First-principles data

Formula & Space group & Case & Functional & Result & measured \\
\hline
La7PdTa7MoO32 & P1, #1 & - & DFT (r2SCAN) & magnetic moment 0.0 μB per atom & - \\
CsPb30Se30Br & R-3, #148 & - & HSEsol & ρ_calc 8.19 g/cc; energy above the convex hull of competing phases 29 meV per atom & - \\
Hf2Ta4Rh5Ir2Sb7(001) surface & C2, #5 & - & DFT (r2SCAN) & ionisation energy 4.3 eV & - \\
Ta4C3N & P6_3/mmc, #194 & - & DFT (r2SCAN) & average volume per atom 11 Å3/atom & - \\
Ag4In4(TeO4)(SO4)7 & Cm, #8 & - & hybrid DFT (HSE06) & calculated band gap 3.6 eV & - \\
Ca2YAgHg2O6 & P2_1/m, #11 & - & DFT (r2SCAN) & magnetic moment 0.0 μB per atom & - \\
Ba4Te3 & R-3m, #166 & - & r2SCAN+rVV10, for its lowest face & surface energy 0.35 J/m^2; work function Φ 2.69 eV & - \\
Sc3Si2 & P4/mbm & interstitial N & DFT (r2SCAN) & N binding energy (one added atom) 3.40 eV; volume change on inserting one N atom 0.7 Å³; net spin moment change of the simulation cell after inserting one nitrogen atom -1.19 Bohr magnetons & - \\
Ac2Si2S7 & P-1, #2 & - & DFT (r2SCAN) & heat of formation -1.6 eV atom⁻¹ & - \\
ZrO2 & Pca2_1, #29 & - & DD-r2SCANH with spin-orbit coupling & calculated band gap 6.2 eV & ZrO2 (P21/c): band gap 5.5 eV \\
K12SiTe3F10 & Im-3m, #229 & - & DD-RSH-CAM & bandgap calculated with the DD-RSH-CAM functional 4.93 eV & - \\
LiHgGaF6 & P-31c & - & r2SCAN+rVV10 & bulk modulus 79 GPa & - \\
Co2Ir3(10-11) surface & R-3m, #166 & - & DFT (r2SCAN) & γ_surf 2.5 J/m^2 & - \\
HfFeCo(100) surface & Imma, #74 & - & DFT (r2SCAN) & γ_surf 2.7 J/m^2 & - \\
Tl3CdICl4 & C2/m, #12 & - & r2SCAN+rVV10 & ρ_calc 5.89 g/cc; energy above the convex hull of competing phases 53 meV per atom; E_coh 2.82 eV atom⁻¹ & - \\
CaPt2Al & P63/mmc & - & DFT (PBEsol) & magnetic moment 0.0 μB per atom & - \\
Li2CaLuMgAlN4 & Pc & - & hybrid DFT (HSE06) & calculated smallest direct gap 2.06 eV; calculated E_g (with SOC) 2.01 eV & - \\
HgMo2Se4 & P-3m1, #164 & - & DFT (r2SCAN) & average volume per atom 23 Å3/atom & - \\
NiAg4O & I4/mmm, #139 & - & DFT (r2SCAN) & ρ_calc 9.39 g/cc; energy above the convex hull of competing phases 173 meV per atom; E_coh 3.38 eV atom⁻¹; D(E_F) 0.25 per eV per atom & - \\
Cs3Ga2SiAsTe5 & P-1, #2 & - & r2SCAN+rVV10 & average volume per atom 38 Å3/atom & - \\
BeAlCrO4 & P4_122, #91 & - & DFT (r2SCAN) & bulk modulus 217 GPa & - \\
CuGa2O3(OH) & P21/m & - & r2SCAN+D4 & heat of formation -1.6 eV atom⁻¹ & - \\
CdI2-type SiS2 & P-3m1, #164 & - & the study of doping limits (r2SCAN+rVV10, against HSE06's band edges) & p-type pinning energy relative to the VBM 0.18 eV; E_CBM − E_pin for n-type doping -1.08 eV & - \\
YAl26B54 & P6/mmm & - & DFT (r2SCAN) & ρ_calc 3.27 g/cc; energy above the convex hull of competing phases 47 meV per atom; E_coh 5.38 eV atom⁻¹; D(E_F) 0.13 per eV per atom & - \\